First-principles data

[PET-MAD-S 1.6+D3(BJ) (machine-learned potential)] Li2MgCdP2 [P-4m2]: volume = 17.9 Å³/atom
[rVV10] In3Ga5Se5S3 [P3m1], at 1 GPa: volume = 25.4 Å³/atom
[GGA-PBEsol] Sc3PtCu2 [P2/m]: volume = 16.8 Å³/atom
[PET-OMAD-S (machine-learned potential)] MgCd2HgSSe3 [Pm]: volume = 26.9 Å³/atom
[SevenNet-l3i5 (machine-learned potential)] Nb6Cr [C2/m]: volume = 17.5 Å³/atom
[r²SCAN+SOC] V3Ta2NbC6 [P4mm]: volume = 10.2 Å³/atom
[r²SCAN] MgScCuAg3 [R3m]: volume = 17.9 Å³/atom
[DFT-LDA] Zn3WN4 [I-42m]: volume = 11.7 Å³/atom
[optB88-vdW] TeCl3 [Cm]: volume = 29.6 Å³/atom
[HSE] B2 FeSi, -1% biaxial strain in the (110) plane: volume = 9.8 Å³/atom
[TM] SiS2 [Pnnm]: volume = 16.6 Å³/atom [measured: SiS2 (I-42d): volume = 21.34 Å³/atom (diffraction)]
[HSE] Hf2V3Co [R-3m], +1% uniaxial strain along [11-20]: volume = 15.4 Å³/atom
[optB88-vdW] Ti2Ir2BiSb [P-4m2]: volume = 20.6 Å³/atom
[GGA-PBEsol] Ta3SnPb2Se6 [P-62m]: volume = 23.5 Å³/atom
[r²SCAN] AgAlS2 [R-3m], +2% biaxial strain in the (0001) plane: volume = 20.3 Å³/atom [measured: unstrained AgAlS2 (P3m1): volume = 18.14 Å³/atom (diffraction)]
[GGA-PBEsol] NbRu2Ge [Fm-3m]: volume = 14.4 Å³/atom
[HSE] La2PtGa3 [Imm2]: volume = 23.6 Å³/atom
[PET-OMat-S (machine-learned potential)] LaIn2HgSi [I4mm]: volume = 25.6 Å³/atom
[SOGGA] WRuIr2 [I4/mmm]: volume = 14.1 Å³/atom
[MACE-MPA-0 (machine-learned potential)] BiAsO4 [I4_1/a]: volume = 13.2 Å³/atom [measured: volume = 12.58 Å³/atom (diffraction)]
[r²SCAN] ZrTe2 [C2/m]: volume = 32.0 Å³/atom
[rev-vdW-DF2] Au3In [Pm-3m]: volume = 18.5 Å³/atom [measured: Au3In (Pmmn): volume = 17.98 Å³/atom (diffraction)]
[PET-OMAD-S (machine-learned potential)] Ti3VC2P2 [P3m1]: volume = 11.8 Å³/atom
[r²SCAN] ordered ZnSe0.125Te0.875 [P-4m2]: volume = 27.8 Å³/atom